Simulation summary

When AsCaSn (space group P4/nmm) is calculated with r2SCAN meta-GGA, the resistivity ρ at 300 K is 33 μΩ·cm. We ran r2SCAN meta-GGA on H4KPd (space group P4/mmm) and found that its formation energy is -0.2 eV/atom. We ran r²SCAN+rVV10 on Pd2Se2S (space group Cmc21) and found that its net magnetic moment μ is 0.0 Bohr magnetons per atom. We ran r²SCAN+rVV10 on zinc silicon arsenide (ZnSiAs2) (space group P-42c) and found that its calculated VBM–CBM gap is 0.5 eV. In the lab, ZnSiAs2 (I-42d) shows a band gap of 1.7 eV. We ran a calculation of effective masses (r²SCAN on HSE06's structure, without spin-orbit coupling) on Pd3P2S8 (space group P-3m1) and found that its smallest principal effective mass of holes is 2.34 m0, its largest principal effective mass of holes is 2.90 m0, its energy separation to the next band at the valence band maximum is 0.00 eV, its minimum CB to CB+1 separation ΔE_min around the CBM is 0.32 eV, its smallest separation ΔE_min to the next band for near-edge hole states is 0.00 eV and its average effective mass of the heavier carrier (r2SCAN) is 2.50 m0. We ran an independent-particle absorption spectrum (r²SCAN, shifted to HSE06's gap) on AgMoNbO6 (space group Cm) and found that its optical birefringence at 589 nm is 0.417, its 589 nm refractive index is 2.48 and its calculated blueshift of the optical absorption onset from the electronic band gap is 0.16 eV. We ran HSE06+D3 on La3GeI5 (space group P21/m) and found that its calculated minimum vertical gap between the valence and conduction bands is 0.54 eV, its calculated E_g^SOC is 0.50 eV, its volumetric mass density is 5.46 g/cm3 and its energy relative to competing phases is 82 meV atom⁻¹. When EuWB4 (space group Cmmm) is calculated with DFT-LDA, the absorption length at 30.4 nm (TDDFT) is 19.0 nm, the absorption length at 58.4 nm (TDDFT) is 9.7 nm, the TDDFT reflectance at 30.4 nm is 1.3 % and the TDDFT reflectance at 58.4 nm is 14.2 %. When CaGaSn (space group Pnma) is calculated with r2SCAN meta-GGA, the cell volume per atom is 25 A^3/atom. When CsH4Pd (space group Cmcm) is calculated with r²SCAN+rVV10, the formation energy is -0.1 eV/atom. We ran G0W0 with spin-orbit coupling on LiBiS2 (space group R-3m) and found that its calculated VBM–CBM gap is 1.5 eV. When BaCdSbF (space group P4/nmm) is calculated with r²SCAN+rVV10, the volumetric mass density is 6.36 g/cm3, the energy relative to competing phases is -37 meV atom⁻¹ and the energy of cohesion is 3.86 eV/atom. We ran r2SCAN meta-GGA on TlBa2VO6 (space group Fm-3m) and found that its net magnetic moment μ is 0.0 Bohr magnetons per atom. When ClF6HK2 (space group P-1) is calculated with HSE06 hybrid DFT, the cell volume per atom is 18 A^3/atom. When CdS2Ta (space group P6_3/mmc) is calculated with r²SCAN+rVV10, the second-highest principal plasma energy divided by the highest is 1. When MgNa3 (space group Pm-3m) is calculated with r2SCAN meta-GGA, the net magnetic moment μ is 0.0 Bohr magnetons per atom. We ran r2SCAN meta-GGA on AuTh (space group Cmcm) and found that its volumetric mass density is 13.52 g/cm3, its energy relative to competing phases is -29 meV atom⁻¹ and its density of states at the Fermi level is 0.82 per eV per atom. We ran r²SCAN+rVV10 on AlCa2H2Si (space group R3m) and found that its volumetric mass density is 2.05 g/cm3, its energy relative to competing phases is 88 meV atom⁻¹, its energy of cohesion is 3.44 eV/atom and its density of states at the Fermi level is 0.18 per eV per atom. We ran r2SCAN meta-GGA on CuSn2 (space group I4/mcm) and found that its volumetric mass density is 8.00 g/cm3, its energy of cohesion is 3.32 eV/atom and its density of states at the Fermi level is 0.381 per eV per atom. We ran r2SCAN meta-GGA on Li2Pt5Sc2Zr2 (space group I4/mmm) and found that its net magnetic moment μ is 0.0 Bohr magnetons per atom. We ran r2SCAN meta-GGA on NbW (space group P4/nmm) and found that its calculated VBM–CBM gap is 0.0 eV. We ran r2SCAN meta-GGA on B2BeSe4 (space group I-42m) and found that its net magnetic moment μ is 0.0 Bohr magnetons per atom. When GeK2O6U (space group P4_2/m) is calculated with r²SCAN+rVV10, the volumetric mass density is 5.04 g/cm3, the energy relative to competing phases is -9 meV atom⁻¹ and the energy of cohesion is 5.50 eV/atom. We ran r2SCAN meta-GGA on Cl2SSn2 (space group Fdd2) and found that its formation energy is -0.8 eV/atom.